How well do first-principles methods describe LaIr3Ga2 (P6/mmm)?

### Electron-phonon coupling
| source | value | notes |
|---|---|---|
| linear response in PBEsol | 1.54 | calculated |
| experiment | 0.63 | hexagonal CeCo3B2-type, ceramic, by McMillan's formula, heat capacity and Tc |

### Debye temperature
| source | value | notes |
|---|---|---|
| r²SCAN | 332 K | calculated |
| experiment | 331 K | hexagonal CeCo3B2-type, ceramic, calorimetric, relaxation heat capacity |